First-principles data

compound; symmetry; system; functional; remark; result; experiment
MnRh2Al; Fm-3m; -; PET-OMat-S (machine-learned potential); -; lowest optical phonon frequency at Γ (imaginary shown as negative) 183.8 1/cm; -
hexagonal YCuSn; P6₃mc, #186; same cell size and shape as ZrCuSn; PBEsol; -; average DOS within approximately ±0.2 eV of the Fermi level 0.281 states/eV per atom; -
tetragonal Sr₃Sc₂O₆; I4/mmm, #139; biaxially strained by +2.4% in the (001) plane, cell otherwise fixed; PBEsol; -; calculated direct gap Eg,dir 2.636 eV; -
Zn2NiSi; P63/mmc; -; MACE-MPA-0 (machine-learned potential); without LO-TO splitting; highest optical phonon frequency at Γ 322 1/cm; -
ZnHg3Te4; Amm2; -; LDA; without LO-TO splitting; highest optical phonon frequency at Γ 170 1/cm; -
monoclinic ordered MgSi₀.₅Ge₀.₅O₃; C2/m, #12; -; rSCAN; -; calculated E_gap 4.47 eV; -
D022 VPt3; I4/mmm; +2% biaxial strain in the (100) plane; PBEsol; -; average volume per atom 14.6 Å³ per atom; unstrained VPt3 (I4/mmm): volume 14.58 Å³/atom (diffraction)
tetragonal PbGaAlTe₄; P4/nbm, #125; -; LDA; without LO-TO splitting; highest optical phonon frequency at Γ 329 1/cm; -
K2AuCuSe2; C2/m; -; r²SCAN; -; average volume per atom 31.2 Å³ per atom; -
hexagonal HfPt₆Si₄; P6̄m2, #187; -; mBEEF; -; average DOS within approximately ±0.4 eV of the Fermi level 0.296 states/eV per atom; -
cubic Cu₃PTe₄; P4̄3m, #215; -; AM05+SOC; doubtful: it includes the strain energy of another functional's geometry; ΔEf 0.04 eV/atom; -
monoclinic Rb₂SnZn₂Te₄; C2/m, #12; -; PBEsol; without LO-TO splitting; highest optical phonon frequency at Γ 193 1/cm; -